Simulation summary

Task: estimate the DFT-r2SCAN result for monoclinic In₂GaAs₂Sb in Cm, No. 8.
Answer: E_form -0.32 eV/atom

Q: What does revTPSS give for tetragonal TaZr₂N₃ in I4/mmm, No. 139 (remark: doubtful: it includes the strain energy of another functional's geometry)?
A: The E_form is -1.54 eV/atom.

Task: estimate the PET-OMat-S (machine-learned potential) result for B2NP in C2/m (remark: doubtful: it includes the strain energy of another functional's geometry).
Answer: E_form -0.26 eV/atom

Task: estimate the SevenNet-l3i5 (machine-learned potential) result for InGaScAlSe6 in R3.
Answer: E_form -0.79 eV/atom

Q: What does MS2 give for orthorhombic Ti₂TaVSi₄ in Pmmm, No. 47 (remark: doubtful: it includes the strain energy of another functional's geometry)?
A: The E_form is -0.33 eV/atom.

Task: estimate the PBE+D3(BJ) result for monoclinic ZrWS₂Se₂ in Pm, No. 6.
Answer: E_form -0.94 eV/atom

Task: estimate the RPBE result for B2 NiGa.
Answer: E_form -0.34 eV/atom
When it is measured, the formation enthalpy is -89.7 kJ/mol (give or take 0.02, by high-temperature direct synthesis calorimetry).

Q: What does DFT (LDA) give for ZrSnTe4 in I-4?
A: The E_form is -0.24 eV/atom.